AgCuCdGeSe4 (#82), Au on the Cd site (Au_Cd), 1-in-4 replacement by PET-MAD-S 1.6 (machine-learned potential) => substitution energy 1.71 eV
(010)-oriented Sc2ZrCoCu2Al3 surface (#38), 22.6 Å slab by DFT-HSE06 (remark: doubtful: it includes the strain energy of another functional's geometry) => surface energy 1.51 J/m2
Co12Cu3Pd (P-6m2) by DFT-r2SCAN => density 9.318 g/cm³, mean distance to the nearest neighbour 2.461 Å, lattice constant a 5.001 Å, lattice constant c 8.263 Å, mean distance from Cu to its 12 nearest neighbours 2.540 Å, mean distance from Pd to its 12 nearest neighbours 2.556 Å
Pb4ZnSnHg2Te8 (#12) by PET-MAD-S 1.6 (machine-learned potential) => volume 31.5 Å³/atom
Zr2Ta2Rh (I4/mmm), (101) surface, 13.0 Å film by DFT-HSE06 => calculated band gap 0.00 eV
Ba2BiNbO6 (#148), neutral vacant O site (Va_O), 30-atom supercell by DD-RSH-CAM => calculated widest gap near the Fermi level 2.413 eV, calculated gap between filled and empty levels 2.413 eV; vs experiment: Ba2BiNbO6 (double perovskite, R-3): band gap = 2.8 eV (film, 300 K, UV-vis-NIR absorption)
TiNbAlC (#164), Ta on the Ti site (Ta_Ti), 1-in-8 replacement by DFT-PBEsol (remark: doubtful) => substitution energy 0.11 eV
CsY2F7 (#65), neutral vacant F site (Va_F) (site 1 of 3), relative to the pure elements, supercell of 40 atoms by r²SCAN+D3(BJ) => formation energy 6.87 eV
LaIrAl (#62) by vdW-DF-cx => density of states within about 0.4 eV of the Fermi level 0.608 states/eV per atom
Sc2IrBiO8 (#65), neutral F interstitial (F_i), 24-atom supercell by DFT-PBEsol (remark: not the ground state; doubtful: the moment doesn't fit the electron count, so bands are partly filled on this k-mesh) => density of states within about 0.4 eV of the Fermi level 0.291 states/eV per atom, spin polarisation near the Fermi level 18.63 %, net spin moment of the cell 2.858 μB, largest spin moment on one atom 0.592 μB
(100)-oriented Ti4Co surface (#87), 10.5 Å slab by DFT-r2SCAN => work function 3.68 eV
In7GaP3As5 (#1), neutral Ga antisite on the As site (Ga_As) (site 4 of 5), relative to the pure elements, supercell of 32 atoms by DFT-HSE06 (remark: doubtful: it includes the strain energy of another functional's geometry) => formation energy 2.47 eV
TaMoN (#129), Ag on the Ta site (Ag_Ta), 1-in-8 replacement by DFT-r2SCAN => density of states within about 0.4 eV of the Fermi level 0.299 states/eV per atom
(11-20)-oriented HCoOCl surface (#186), 6.6 Å slab by SevenNet-0 (machine-learned potential) => surface energy 0.27 J/m2
Nb3IrPt2 (#123) by DFT-r2SCAN => density of states within about 0.2 eV of the Fermi level 0.632 states/eV per atom
LiMgSc8Ag2Zn4 (#10) by BEEF-vdW (remark: doubtful: it includes the strain energy of another functional's geometry) => energy of mixing from MgSc4AgZn2 and LiSc4AgZn2 in the R-3m structure -0.277 meV/atom
LiScI4 (#12), S on the I site (S_I) (next to 1 Li and 2 Sc), 1-in-24 replacement by HSE06+D3(BJ) => calculated widest gap near the Fermi level 2.305 eV
beta-MoB2 (#166), W on the Mo site (W_Mo), 1-in-8 replacement by DFT-HSE06 => density of states within about 0.4 eV of the Fermi level 0.244 states/eV per atom
Sc2InAl3N6 (#164), Ge on the Al site (Ge_Al) (site 2 of 2), 1-in-12 replacement by DFT-r2SCAN => substitution energy 4.17 eV
Sr2Ca2Pt2Pd (R3m) by vdW-DF-C09 => volume 24.8 Å³/atom
(001)-oriented AuBi surface (#70), 11.6 Å slab by DFT-HSE06 => calculated band gap 0.00 eV
(001)-oriented Ti2BN surface (#63), 6.0 Å slab by HISS (remark: doubtful: it includes the strain energy of another functional's geometry) => surface energy 3.16 J/m2
KBiSeTe (R3m), P substituting for Se, 1 in 7 by RS-DDH => calculated widest gap near the Fermi level 1.229 eV, net spin moment of the cell 1 μB, largest spin moment on one atom 0.157 μB
FrYPo2 (#194), neutral H interstitial (H_i), 32-atom supercell by DFT-PBEsol (remark: doubtful: the moment doesn't fit the electron count, so bands are partly filled on this k-mesh) => net spin moment of the cell 0.556 μB, largest spin moment on one atom 0.126 μB
VFe4S4 (#87) by DFT-r2SCAN (remark: doubtful: it includes the strain energy of another functional's geometry) => energy of mixing from V5S4 and Fe5S4 in the I4/m structure -1.800 meV/atom
NbNiAs, (100) film, ≈9-Å-thick layer by DFT-PBEsol => work function 4.89 eV
CsCl-type TiCo, Si on the Co site (Si_Co), 1-in-16 replacement by PET-OMat-S (machine-learned potential) => substitution energy -0.26 eV
(11-20)-oriented Ti2InN surface (#166), 9.2 Å slab by DFT-PBEsol => surface energy 1.92 J/m2
Mo3ReS7Te (Pm), neutral S vacancy (site 2 of 7), 24-atom cell by r²SCAN+rVV10 => density of states within about 0.4 eV of the Fermi level 0.344 states/eV per atom, spin polarisation near the Fermi level 8.74 %, net spin moment of the cell 0.858 μB, largest spin moment on one atom 0.285 μB
TiCuAl6 (#123), W on the Ti site (W_Ti), 1-in-4 replacement by SG4 => substitution energy 1.37 eV
ScZrSnC (P-6m2), P substituting for C, 1 in 8 by PET-OMAD-S (machine-learned potential) => substitution energy -0.59 eV
(100)-oriented Hf2PdCu2 surface (#127), 13.6 Å slab by SevenNet-l3i5 (machine-learned potential) => surface energy 1.52 J/m2